Crystal	Space group	Case	Functional	Volume [Å³/atom]	experiment
CrN	P6̄m2, no. 187	-	PBEsol	7.8	CrN (Fm-3m): volume 8.92 Å³/atom (diffraction)
LaCoO₃	Imma, no. 74	-4.5% biaxial strain in the (010) plane	CHGNet 0.3.0 (machine-learned potential)	11.7	unstrained LaCoO3 (Pm-3m): volume 11.15 Å³/atom (diffraction)
GeInSbS₄	I4̄m2, no. 119	-	PBEsol	21.7	-
Pt₃Se₄Te₂	P3̄m1, no. 164	+0.75% biaxial strain in the (0001) plane	PBE+D3(BJ)	21.3	-
Bi₃InGa₂N₆	P3m1, no. 156	-	r2SCAN	16.5	-
CaHBO₃	P2₁/c, no. 14	-	PBE	11.0	volume 10.61 Å³/atom (diffraction)
Ta₂W₃MoN₆	Amm2, no. 38	+3% uniaxial strain along [010]	PET-MAD-S 1.6 (machine-learned potential)	10.5	-
TiO₂-II	-	-	rigid-ion Morse (force field)	10.4	TiO2 (P42/mnm): volume 10.41 Å³/atom (diffraction)
MgO	-	at 20 GPa	rigid-ion Morse (force field)	8.7	MgO (Fm-3m) at ambient pressure: volume 9.33 Å³/atom (298 K, diffraction)
Hf₃Ge₂	P4/mbm, no. 127	-	r2SCAN	18.7	-
PbHgZn₃S₅	R3m, no. 160	-	SevenNet-l3i5+D3(BJ) (machine-learned potential)	23.1	-
Al₄P₂AsSb	Pmm2, no. 25	-2% uniaxial strain along [010]	GFN1-xTB (tight binding)	22.0	-